Simulation summary

low cristobalite (SiO₂)
functional: DFT (PBE)
volume: 15.3 Å³/atom
measured: volume = 14.36 Å³/atom (301 K, diffraction)

cubic TaAl₂ (space group No. 225)
functional: DFT (PBEsol)
DOS near E_F (about ±0.2 eV): 1.060 states/eV per atom
Fermi-surface average of v_F: 3.674 10⁵ m/s

LuSi2 (space group P6/mmm), +1.5% biaxial strain in the (0001) plane, other dimensions held
functional: MACE-MPA-0 (machine-learned potential)
lowest zone-center optical phonon frequency (negative if imaginary): 138.9 cm^-1

tetragonal Ni₂SeO (space group No. 123), under 2.5 GPa
functional: DFT (PBE)
DOS near E_F (about ±0.2 eV): 0.809 states/eV per atom
Fermi-surface average of v_F: 4.436 10⁵ m/s
spin polarization around the Fermi energy: -18.72 %
largest local magnetic moment (spin contribution): 0.874 μB